First-principles data

Within HSE12, ordered CdS0.25Te0.75 in P3m1 is found to have a calculated minimum direct band gap of 1.392 eV.
Within r2SCAN+D3(BJ), C5H10CdN4O4S2 in P2_12_12_1 (external pressure of 4 GPa) is found to have a calculated minimum direct band gap of 4.336 eV.
Within HSE06, Mo1 O8 V2 in C2/m (external pressure of 4 GPa) is found to have a calculated minimum direct band gap of 1.911 eV.
Ag1 H1 Se1 Zn1 in R-3m was studied in M06, where its calculated minimum direct band gap equals 3.190 eV.
Within BEEF-vdW, CuAgB2Se4 in I-4 (+1.5% biaxial strain in the (001) plane, other dimensions held) is found to have a calculated minimum direct band gap of 1.313 eV.
Within PBEsol+SOC, lutetium trifluoride in P6_3/m is found to have a calculated minimum direct band gap of 7.341 eV.
Al2 As1 Ga1 P2 in Imm2 was studied in r2SCAN, where its calculated minimum direct band gap equals 1.971 eV.
tetragonal calcium titanium oxide in I4/mcm (-0.75% uniaxial deformation along [110]) was studied in CAM-B3LYP, where its calculated minimum direct band gap equals 6.916 eV. Experimentally, unstrained CaTiO3 (orthorhombic perovskite, Pnma) has a smallest direct gap of 3.5 eV (Gamma-Gamma, approximate).
Within B1WC, ordered Mg0.75Zn0.25S in P-43m is found to have a calculated minimum direct band gap of 3.938 eV.
Within r2SCAN, MoO3-II in P21/m (+3% shear strain between [100] and [010]) is found to have a calculated minimum direct band gap of 3.136 eV. Experimentally, MoO3 (orthorhombic alpha-MoO3, Pnma) has a smallest direct gap of 3.2 eV (nanostructure, diffuse reflectance spectroscopy).
Cd1 O6 Sr1 Ta1 Y1 in F-43m was studied in HSE06, where its calculated minimum direct band gap equals 4.005 eV and its harmonic average of the effective mass of holes over crystal directions equals 0.598 mₑ.
Within rVV10, C6H4F8N2O6 in P-1 (-1% uniaxial deformation along [100]) is found to have a calculated minimum direct band gap of 4.332 eV.